DFT results

LiAl(PO$_4$)F (P$\bar{1}$, triclinic) by hybrid DFT (HSE06) → calculated smallest direct gap 8.19 eV
Tl$_2$LaBr$_5$ (Pnma, orthorhombic) by hybrid DFT (HSE06) → calculated smallest direct gap 3.93 eV
Lu$_2$NbO$_5$(OH) (P1, triclinic) by hybrid DFT (HSE06) → calculated smallest direct gap 5.05 eV
KCu$_2$P (R$\bar{3}$m, rhombohedral) by hybrid DFT (HSE06) → calculated smallest direct gap 2.18 eV, density ρ 3.16 g/cm³, formation energy with respect to competing phases 19 meV per atom
Rb$_2$CuCl$_4$ (P2$_1$/c, monoclinic) by r²SCAN+rVV10 → calculated smallest direct gap 1.73 eV
Rb$_2$K$_4$S$_3$ (Ama2, orthorhombic) by hybrid DFT (HSE06) → calculated smallest direct gap 2.98 eV
SbCl$_5$ (P6$_3$/mmc, hexagonal) by HSEsol → calculated smallest direct gap 3.28 eV, calculated band-gap energy (incl. SOC) 3.26 eV, density ρ 2.37 g/cm³, formation energy with respect to competing phases 11 meV per atom
two-layer pseudowollastonite (CaSiO$_3$) by DFT (r2SCAN) → calculated smallest direct gap 5.49 eV
Sr$_2$Mn$_2$OSe$_2$F$_2$ (I4/mmm, tetragonal) by hybrid DFT (HSE06) → calculated smallest direct gap 3.11 eV
RaSiN$_2$ (Cmce, orthorhombic) by hybrid DFT (HSE06) → calculated smallest direct gap 3.91 eV
Ga$_2$AlTe$_3$ (Cm, monoclinic) by r²SCAN+rVV10 → calculated smallest direct gap 1.30 eV
K2Na3AuO4 (C2/m) by hybrid DFT (HSE06) → calculated smallest direct gap 3.65 eV
Li$_3$Mn$_2$Cu$_2$P$_3$ (I4mm, tetragonal) by DFT (r2SCAN) → calculated smallest direct gap 0.48 eV
(SeS$_7$)$_2$(I$_2$) (P$\bar{1}$, triclinic) by r²SCAN+D4 → calculated smallest direct gap 2.17 eV
rock-salt RbF (Fm-3m) by r²SCAN+U+rVV10 → calculated smallest direct gap 6.49 eV [observed: band gap 10.3 eV]
RhTe$_6$Cl$_3$ (R$\bar{3}$c, rhombohedral) by hybrid DFT (HSE06) → calculated smallest direct gap 1.84 eV
Fe2O2F (C2/c) by DFT (r2SCAN) → calculated smallest direct gap 0.64 eV
NH$_4$SnI$_5$ (P$\bar{4}$2m, tetragonal) by hybrid DFT (HSE06) → calculated smallest direct gap 2.02 eV
Ag$_2$CoF$_6$ (Pc, monoclinic) by DFT (r2SCAN) → calculated smallest direct gap 0.71 eV
Mg$_2$BN$_2$Br (C2/c, monoclinic) by hybrid DFT (HSE06) → calculated smallest direct gap 5.09 eV
PdClF (P2$_1$, monoclinic) by hybrid DFT (HSE06) → calculated smallest direct gap 2.71 eV
CaBe$_2$O$_3$ (Cmc2$_1$, orthorhombic) by DFT (r2SCAN) → calculated smallest direct gap 5.29 eV
NaAlSiS$_4$ (I$\bar{4}$, tetragonal) by HSEsol → calculated smallest direct gap 4.44 eV, density ρ 2.08 g/cm³, formation energy with respect to competing phases 5 meV per atom
K2NiF4-type K$_2$CoF$_4$ by DFT (r2SCAN) → calculated smallest direct gap 1.83 eV